Crystal & Symmetry & System & Functional & Result & expt. \\
\hline
TiNbSe2Te2 & Pm, No. 6 & - & MACE-MPA-0 (machine-learned potential) & K0 19 GPa & - \\
In2Ga2AlN5 & I-4m2, No. 119 & - & PET-OMAD-S (machine-learned potential) & average volume per atom 12.7 Å3/atom & - \\
LiNa7O4 & C2/m & on the lattice of LiAg7O4 & PBEsol & nearest-neighbor distance averaged over all atoms 2.124 Å; Na-site bond length averaged over the 2 nearest neighbours 2.309 Å & - \\
Ge2CO2 & I-4m2 & - & PBE+D3(BJ) & a-axis length 3.131 Å; lattice constant c 12.41 Å; D_calc 5.168 g/cm3; nearest-neighbor distance averaged over all atoms 1.846 Å; d_min(O–first shell) 1.823 Å; maximum distance from O to its first-shell neighbors 1.823 Å & - \\
SnSi3O8 & Cmmm, No. 65 & +2.4% [100] uniaxial strain, lateral dimensions fixed & PBEsol & ΔE vs. the undeformed cell 7.811 meV per atom; uniaxial stress (tension positive) 11.93 GPa & - \\
ScAl3O6 & P-3m1 & -2% biaxial strain in the (0001) plane & GLLB-SC & theoretical bandgap 7.00 eV & - \\
PtCd4 & P4/nbm, No. 125 & - & MACE-MPA-0 (machine-learned potential) & elastic stiffness constant C11 53.44 GPa; elastic stiffness constant C12 43.29 GPa; elastic stiffness constant C13 38.19 GPa; elastic stiffness constant C33 52.23 GPa; elastic stiffness constant C44 -5.69 GPa & - \\
In2SbAs & Pmm2, No. 25 & - & HSE06 & theoretical bandgap 0.00 eV & InAs0.50Sb0.50 (alloy, zinc blende, F-43m): band gap 0.11 eV (film, 5 K, magneto-infrared transmission) \\